tetragonal yttrium niobate (P-4m2, tetragonal), P = 3 GPa | revPBE | volume 12 Å³/atom; vs observed: YNbO4 (C2/c) at ambient pressure: volume = 12.22 Å³/atom (diffraction)
monoclinic TiSnSe2Te2 (Pm, monoclinic) | optB88-vdW | volume 29 Å³/atom
orthorhombic Ge2SSe (Pmm2, orthorhombic) | revPBE | volume 23 Å³/atom
monoclinic MoV3Se8 (C2/m, monoclinic) | DFT (r2SCAN) | volume 20 Å³/atom
cubic lanthanum arsenide (F-43m, cubic) | DFT (r2SCAN) | volume 39 Å³/atom; vs observed: LaAs (Fm-3m): volume = 28.72 Å³/atom (diffraction)
monoclinic TaRuO4 (P21/c, monoclinic) | DFT-PBEsol (remark: doubtful) | volume 10 Å³/atom
orthorhombic CsK2Mn2O4 (Fddd, orthorhombic) | PBE+U | volume 18 Å³/atom
tetragonal Hg4SeSTe2 (P4/mmm, tetragonal) | DFT-PBEsol | volume 25 Å³/atom
trigonal lanthanum yttrium sulfide (P3m1, trigonal) | DFT-PBEsol | volume 24 Å³/atom
trigonal ZrNb3Al2C2 (P3m1, trigonal) | DFT (r2SCAN) | volume 15 Å³/atom
hexagonal Au2AgIn (P-6m2, hexagonal), P = 0.5 GPa | DFT (LDA) | volume 20 Å³/atom
Sn2Si3 (Imm2) | DFT (LDA) | volume 25 Å³/atom
orthorhombic Fe6CoPd (Amm2, orthorhombic) | MACE-MPA-0 (machine-learned potential) | volume 12 Å³/atom
Y3TaO7 (Cmcm), +2% biaxial strain in the (001) plane | DFT-PBE | volume 14 Å³/atom; vs observed: unstrained Y3TaO7 (C2221): volume = 13.17 Å³/atom (diffraction)
cubic IrIn (Pm-3m, cubic) | AM05 | volume 16 Å³/atom
tetragonal Na2Zn (I4/mcm, tetragonal) | DFT (r2SCAN) (remark: doubtful: it relaxed to a cell whose proportions differ from the given one's by over 8%) | volume 26 Å³/atom
γ-CuI (F-43m) | rSCAN | volume 28 Å³/atom; vs observed: volume = 27.74 Å³/atom (diffraction)
CuPt-type InAlP2, ε_biax = -1.5% in the (0001) plane | GFN1-xTB (tight binding) | volume 23 Å³/atom
tetragonal CoRhAl2 (P4/mmm, tetragonal) | DFT-PBE | volume 13 Å³/atom
tetragonal Hf2Ag (I4/mmm, tetragonal) | AM05 | volume 20 Å³/atom
orthorhombic CrNbS4 (Cmmm, orthorhombic), AFM stacking of FM (010) layers | revPBE | volume 20 Å³/atom
hexagonal KCo2In9 (P6/mmm, hexagonal), P = 2 GPa | DFT (r2SCAN) | volume 23 Å³/atom; vs observed: KCo2In9 (P6/mmm) at ambient pressure: volume = 23.63 Å³/atom (293 K, diffraction)
monoclinic manganese metavanadate, ε_biax = -3% in the (010) plane | PET-OMat-S (machine-learned potential) | volume 11 Å³/atom; vs observed: unstrained MnV2O6 (C2/m): volume = 11.39 Å³/atom (diffraction)
half-Heusler NbRuSb | PET-OMat-S+D3(BJ) (machine-learned potential) | volume 19 Å³/atom